Computed values

According to LDA, the neutral Y vacancy (site 1 of 2) in Y2H2BrI3 (P3m1) (32-atom host supercell, chemical potentials taken from the elemental phases) (remark: doubtful: it includes the strain energy of another functional's geometry) has a defect formation enthalpy ΔH_f of 8.93 eV.
At the RS-DDH level, substitutional Lu on the Mo site (site 1 of 2) in beta′-molybdic oxide (P21/c) (sublattice concentration 1/8) (remark: doubtful) shows a calculated max. energy gap near E_F of 1.897 eV. Experimentally, undoped MoO3 (orthorhombic alpha-MoO3, Pnma) has a band gap of 3.2 eV.
According to HSE06, the (010) surface of CsBr3 (Pnma) (9.8 Å film) has a VBM depth below vacuum of 6.85 eV.
At the HSE06 level, neutral Hf on the Ti site in Hf3NbTi2C6 (C2/m) (24-site supercell) shows a density of electronic states g(E) within roughly 0.4 eV on either side of the Fermi level of 0.138 states/eV per atom.
At the HSE06 level, a neutral La vacancy in LaRhGa5 (P4/mmm) (28-atom cell, from the pure elements) (remark: doubtful: it includes the strain energy of another functional's geometry) shows a defect formation enthalpy ΔH_f of 3.72 eV.
At the r2SCAN level, a neutral Fe vacancy in FeCoGa2 (P4/mmm) (32-atom cell) (remark: doubtful) shows a density of electronic states g(E) within roughly 0.4 eV on either side of the Fermi level of 0.536 states/eV per atom, a degree of spin polarisation around E_F of -23.92 %, a net μ_spin per cell of 6.849 Bohr magnetons and a largest on-site spin moment of 2.342 Bohr magnetons.
According to PET-MAD-S 1.6 (machine-learned potential), a (10-10)-oriented surface of SrAgCu2Sb2 (P-3m1) (3.8 Å thick) has a specific surface energy of 0.82 J/m^2.
At the r2SCAN level, a (110)-oriented surface of NbMo (Fd-3m) (9.0 Å thick) (remark: doubtful) shows a density of electronic states g(E) within roughly 0.2 eV on either side of the Fermi level of 0.874 states/eV per atom.
According to TPSS, the neutral Bi vacancy (site 1 of 3) in MgBi4O8 (P-1) (26-atom host supercell, chemical potentials taken from the elemental phases) (remark: doubtful: it includes the strain energy of another functional's geometry) has a defect formation enthalpy ΔH_f of 5.63 eV.
At the r2SCAN level, substitutional N on the O site (5-fold site) in alpha-sodium monouranate (with 3.12% nitrogen) shows a net μ_spin per cell of 1.001 Bohr magnetons and a largest on-site spin moment of 0.429 Bohr magnetons.
At the HSE06 level, substitutional Pt on the Cu site in ScNiCu (I4mm) (sublattice concentration 1/9) shows a density of electronic states g(E) within roughly 0.4 eV on either side of the Fermi level of 0.500 states/eV per atom.
At the optB88-vdW level, Lu substituting for Y (next to 3 P and 3 Te) in Y8P3Te4Se (R-3m) (1 in 16) shows a density of electronic states g(E) within roughly 0.4 eV on either side of the Fermi level of 0.377 states/eV per atom.